First-principles data

* WY6O12 [R-3, no. 148], -1.5% isotropic strain within the (11-20) plane: PBEsol mean atomic volume 13.1 A^3/atom [measured: unstrained WY6O12 (R-3): volume = 13.48 Å³/atom (diffraction)]
* ZrPSe [Immm]: PET-OMat-S (machine-learned potential) mean atomic volume 19.5 A^3/atom
* TaP [I41md, no. 109], +1.6% isotropic strain within the (001) plane: Hartree-Fock+SOC mean atomic volume 16.7 A^3/atom
* HfAgCuMgTe4 [I-4, no. 82]: r2SCAN+D3(BJ) mean atomic volume 31.0 A^3/atom
* AgAu2Si [R-3m, no. 166]: LDA mean atomic volume 16.1 A^3/atom
* TiZr2Al [P4/mmm, no. 123]: EAM (force field) mean atomic volume 20.7 A^3/atom
* TiCu2Ag2S4 [I-42m, no. 121]: optB86b-vdW mean atomic volume 19.7 A^3/atom
* HfRuIBr5 [Cm]: PET-MAD-S 1.6+D3(BJ) (machine-learned potential) mean atomic volume 29.6 A^3/atom
* Sn5GeSi2C2 [Cm, no. 8]: PBEsol mean atomic volume 22.1 A^3/atom
* InSnNi [Imma, no. 74]: PBEsol mean atomic volume 19.5 A^3/atom
* Hf2SnS2Se4 [P3m1], +2% uniaxial strain along [11-20]: rVV10 mean atomic volume 25.4 A^3/atom
* GaCaSiN [P4/nmm, no. 129]: TPSS mean atomic volume 17.0 A^3/atom